Simulation summary

Crystal	Space group	System	measured	Theory	Remark	Result
Al4TeSe2S	P3, no. 143	+2% biaxial strain parallel to (0001)	-	PET-OMat-S+D3(BJ) (machine-learned potential)	-	strain energy Es 6.424 meV/atom; ⟨σ∥⟩ (tension positive) 1.980 GPa
NaO	P42/mmc, no. 131	-	NaO (hexagonal, P-62m): density = 2.6 g/cm³	GGA-PBEsol	-	crystal density 1.987 g/cm^3; ⟨dNN⟩ 2.128 Å; cell length a 4.031 Å; cell parameter along the c axis 4.011 Å; ⟨d⟩ from the Na site to its 4 NNs 2.251 Å
BaPbHf2O6	P4/mmm, no. 123	[100]–[001] shear strain: +3.6%	-	r²SCAN	doubtful	mh* (harmonic average over directions) 1.515 m₀
rock-salt BaS	-	under uniaxial strain of +2% in the [001] direction	-	GGA-PBEsol	-	strain energy Es 3.482 meV/atom; uniaxial normal stress (compression negative) 1.747 GPa
IrCo2NiSi4	Pm, no. 6	-	-	MACE-MPA-0 (machine-learned potential)	doubtful: it relaxed to a cell whose proportions differ from the given one's by over 8%	formation energy from the elements -0.6 eV atom⁻¹
MnFe	P4/nmm, no. 129	-1.5% biaxial strain parallel to (001)	-	GGA-PBEsol	-	cell length a 2.724 Å; cell parameter along the c axis 5.787 Å; crystal density 8.566 g/cm^3; ⟨dNN⟩ 2.387 Å; distance from iron to the closest atom in its first coordination shell 2.402 Å; maximum distance from Fe to its first-shell neighbors 2.432 Å
Y2O3	P-421c, no. 114	-	Y2O3 (Ia-3): density = 5.031 g/cm³ (theoretical density of full-dense solid)	GGA-PBEsol	-	crystal density 4.275 g/cm^3; ⟨dNN⟩ 2.154 Å; cell length a 7.730 Å; cell parameter along the c axis 5.872 Å; ⟨d⟩ from the Y site to its 5 NNs 2.214 Å
beta-quartz SiO2	-	-3% biaxial strain parallel to (10-10)	unstrained SiO2 (P42/mnm): optical gap = 8.75 eV (single crystal, 290 K, optical absorption threshold)	HSE06@PBE	-	computed smallest valence-to-conduction band gap at the same k-point 7.679 eV
HfMo2ReS8	P3m1, no. 156	lattice fixed to that of TiMo2ReS8	-	LDA	-	electronic DOS in a window of about ±0.4 eV centered on the Fermi energy 0.297 states/eV per atom; spin polarization near the Fermi level 11.17 %; maximum atom-resolved spin moment 0.387 μB
Nb2WMoS8	P-6m2	+1% uniaxial strain along [11-20]	-	r²SCAN+rVV10	doubtful	electronic DOS in a window of about ±0.4 eV centered on the Fermi energy 0.346 states/eV per atom
CuBiSeCl2	Cmcm, no. 63	+2.4% biaxial strain parallel to (001)	-	rev-vdW-DF2	-	atomic volume 24 Å³ per atom
alpha-cristobalite GeO2	P41212, no. 92	+2.4% biaxial strain parallel to (001)	-	PBE+D3(BJ)	-	strain energy Es 2.095 meV/atom; ⟨σ∥⟩ (tension positive) 1.000 GPa
CaCO3	Pnma, no. 62	-1.6% biaxial strain parallel to (001)	unstrained CaCO3 (Pnma): volume = 11.36 Å³/atom (diffraction)	PET-OMat-S (machine-learned potential)	-	atomic volume 13 Å³ per atom
BaTiTe2H2	Pmm2, no. 25	-	-	GGA-PBE	-	computed smallest valence-to-conduction band gap at the same k-point 0.276 eV
1T-SnSe2	P-3m1, no. 164	under uniaxial strain of +2.25% in the [11-20] direction	-	PET-OMat-S+D3(BJ) (machine-learned potential)	-	wavenumber of the lowest-lying optical phonon at the Brillouin zone centre (negative if imaginary) 126.2 cm^-1
6H-ZnS	P63mc	-1.5% uniaxial strain along [0001]	unstrained ZnS (6H, P63mc): a = 3.824 Å, density = 4.099 g/cm³	GGA-PBE	-	cell length a 3.862 Å; cell parameter along the c axis 18.59 Å; crystal density 4.043 g/cm^3; ⟨dNN⟩ 2.343 Å; distance from sulfur to the closest atom in its first coordination shell 2.342 Å; maximum distance from S to its first-shell neighbors 2.355 Å
Ba2ZrTiO6	P4/mmm	-	-	MACE-MPA-0 (machine-learned potential)	without LO-TO splitting	highest Γ-point phonon frequency 709 cm^-1
WMoC2	Pmm2, no. 25	-	-	GGA-PBEsol	-	electronic DOS in a window of about ±0.2 eV centered on the Fermi energy 0.186 states/eV per atom; ⟨vF⟩ 5.072 10⁵ m/s
TaCo2	Fd-3m, no. 227	-	volume = 12.59 Å³/atom (diffraction)	PET-OMat-S (machine-learned potential)	-	atomic volume 13 Å³ per atom
PdPt3	Pm-3m	+1.2% shear strain between [110] and [001]	-	GGA-PBE	-	⟨dNN⟩ 2.786 Å; distance from platinum to the closest atom in its first coordination shell 2.786 Å; maximum distance from Pt to its first-shell neighbors 2.810 Å
In4Ga2P3Sb3	Cm, no. 8	-0.8% biaxial strain parallel to (001)	-	LDA	-	atomic volume 27 Å³ per atom
Ba2TiSnO6	Pmm2, no. 25	+1% biaxial strain parallel to (010)	-	GGA-PBEsol	doubtful	mh* (harmonic average over directions) 1.083 m₀
HfZr2SnS8	C2/m, no. 12	+3% biaxial strain parallel to (001), zero out-of-plane strain	-	GGA-PBE	-	strain energy Es 11.63 meV/atom; ⟨σ∥⟩ (tension positive) 2.686 GPa
GaSBr	Pmmn, no. 59	-	-	rSCAN	doubtful: it includes the strain energy of another functional's geometry	formation energy from the elements -0.8 eV atom⁻¹